Computed values

## tetragonal Hf$_2$Zr$_3$O$_{10}$ (I4/mmm, no. 139), -1.5% biaxial strain parallel to (001)
DFT-PBE results
lattice constant a: 3.552 Å
lattice constant c: 25.64 Å
density: 8.117 g/cm³
mean distance to the nearest neighbour: 2.187 Å
shortest distance from Hf to its first shell of neighbours: 2.183 Å
longest distance from Hf to its first shell of neighbours: 2.183 Å

## TaNbV2O10 (Pm)
DFT-PBE results
energy of formation: -2.5 eV/atom

## monoclinic Sc$_2$Al$_3$B$_3$N$_8$ (Pm, no. 6)
DFT (LDA) results
remark: doubtful: it includes the strain energy of another functional's geometry
energy of formation: -1.4 eV/atom

## tetragonal PbHgS$_2$ (I4/mcm, no. 140)
DFT (r2SCAN) results
energy of formation: -0.3 eV/atom

## monoclinic Pb$_4$ICl$_7$ (Pm, no. 6)
r2SCAN+SOC results
volume: 29 Å³/atom

## orthorhombic Ba$_2$SrZrTi$_2$O$_9$ (Cmmm, no. 65)
DFT-PBE results
remark: doubtful
hole mass (harmonic mean over directions): 1.256 m_e

## stannite-type Cu$_2$CdSnSe$_4$
DFT-PBEsol results
density: 5.817 g/cm³
mean distance to the nearest neighbour: 2.451 Å
lattice constant a: 5.809 Å
lattice constant c: 11.41 Å
mean distance from the Cd site to its 4 nearest neighbours: 2.637 Å
lab value: density 5.76 g/cm³ (tetragonal, experimental), a = 5.834, c = 11.404 Å (experimental column)

## hexagonal BaW$_6$O$_{18}$ (P6mm, no. 183)
DFT-PBEsol results
volume: 15 Å³/atom